DFT results

| crystal | space group | system | experiment | theory | remark | result |
|---|---|---|---|---|---|---|
| Cd3Sn2MgSe6 | P4mm | - | - | optB88-vdW | doubtful: the average over energy may be far from the value at the Fermi level itself, and can even change the other way | density of states within about 0.4 eV of the Fermi energy 0.211 states/eV per atom |
| orthorhombic Hf1 Nb2 O8 Ti1 | Cmm2 | +4.5% (010) biaxial strain, out-of-plane dimension fixed | - | LAK | doubtful: the average over energy may be far from the value at the Fermi level itself, and can even change the other way | density of states within about 0.4 eV of the Fermi energy 0.374 states/eV per atom |
| hexagonal Ir11 Ni1 | P-6m2 | at a pressure of 6 GPa | - | LDA (VWN) | - | density of states within about 0.4 eV of the Fermi energy 1.258 states/eV per atom |
| rhombohedral Bi | - | - | - | PBE+D3(BJ) | doubtful: the k-mesh, or the interpolation on it, may be too coarse | density of states within about 0.4 eV of the Fermi energy 0.204 states/eV per atom |
| orthorhombic Cu1 O6 Sr2 Tl2 | Cmce | - | - | PBEsol | - | density of states within about 0.4 eV of the Fermi energy 0.140 states/eV per atom |
| Sb | Im-3m | - | - | WC | - | density of states within about 0.4 eV of the Fermi energy 0.631 states/eV per atom |
| trigonal C3 Ta2 Zr1 | P-3m1 | - | - | rev-vdW-DF2 | - | density of states within about 0.4 eV of the Fermi energy 0.288 states/eV per atom |
| rhombohedral Ga1 Li2 Mn3 O8 | R-3m | applied [11-20]–[0001] shear of +2.25% | - | r2SCAN | - | density of states within about 0.4 eV of the Fermi energy 0.215 states/eV per atom; spin polarization near E_F -64.33 %; largest on-site spin moment 2.566 Bohr magnetons; E_strain 1.073 meV per atom; shearing stress 1.551 GPa |
| trigonal Al1 Pb6 Sn1 Zr10 | P-31m | uniaxially strained by +0.75% along [11-20] | - | PBEsol | - | density of states within about 0.4 eV of the Fermi energy 0.610 states/eV per atom; E_strain 0.645 meV per atom; uniaxial stress (tension positive) 1.269 GPa |
| Hf5TiN6 | P-3m1 | - | - | LDA | - | density of states within about 0.4 eV of the Fermi energy 0.323 states/eV per atom |
| rhombohedral Rh3 Te8 | R-3 | uniaxially strained by -1.5% along [1-100] | - | PBEsol | - | density of states within about 0.4 eV of the Fermi energy 0.336 states/eV per atom; E_strain 1.918 meV per atom; uniaxial stress (tension positive) -1.658 GPa |
| L10 FePd | - | ferromagnetic | FePd (P4/mmm): ordered moment = 3.01 μB (for Fe, extrapolated from room temperature to 0 K, by neutron diffraction) | r2SCAN | - | density of states within about 0.4 eV of the Fermi energy 0.593 states/eV per atom; spin polarization near E_F -58.51 %; largest on-site spin moment 3.205 Bohr magnetons |
| orthorhombic Ir1 O4 W1 | Pmmm | uniaxially strained by -1% along [100] | - | vdW-DF-cx | - | density of states within about 0.4 eV of the Fermi energy 0.473 states/eV per atom |
| WTi2VSe8 | Cmm2 | - | - | LDA | - | density of states within about 0.4 eV of the Fermi energy 0.654 states/eV per atom; spin polarization near E_F 2.94 %; largest on-site spin moment 0.196 Bohr magnetons |
| tetragonal Ag1 Al12 Ni1 Rh2 | I4/mmm | - | - | LDA | - | density of states within about 0.4 eV of the Fermi energy 0.362 states/eV per atom |
| monoclinic Ge8 Mo3 Ti1 | Pm | - | - | PBE | - | density of states within about 0.4 eV of the Fermi energy 0.361 states/eV per atom |